Simulation summary

Task: estimate the r2SCAN+U result for KSr₅Mn₆O₁₈ in P6₃/mcm.
Answer: modulus of rigidity (G) 76 GPa and elastic modulus (E) 192 GPa

Task: estimate the rev-vdW-DF2 result for SnBi4Po7 in P-3m1.
Answer: volume per atom 36.6 Å3/atom

Q: What does r2SCAN meta-GGA give for CuTa15Si6N24 in P-62m?
A: The volume per atom is 11.0 Å3/atom.

Q: What does r2SCAN meta-GGA give for the (401) surface of germanium monoarsenide in C2/m (remark: may be polar)?
A: The specific surface energy is 0.12 J m-2.

Q: What does HSE06 hybrid DFT give for In2SbAs in I-42d?
A: The computed minimum direct band gap is 0.32 eV and the computed E_gap with SO coupling is 0.14 eV.
In the lab, InAs0.50Sb0.50 (alloy, zinc blende, F-43m) shows a band gap of 0.11 eV (film, 5 K, magneto-infrared transmission).

Task: estimate the r2SCAN meta-GGA result for Na₃CuNb₄O₁₂ in P1̄.
Answer: volume per atom 12.6 Å3/atom

Q: What does PBEsol ΔSCF, scaled to measurement give for LiBaMgSiN₃ in C2/m?
A: The estimated lowest 4f→5d absorption energy of Ce³⁺ is 2.87 eV.

Q: What does r2SCAN meta-GGA give for Fe₃Pd₅Al in C2?
A: The modulus of rigidity (G) is 52 GPa and the elastic modulus (E) is 143 GPa.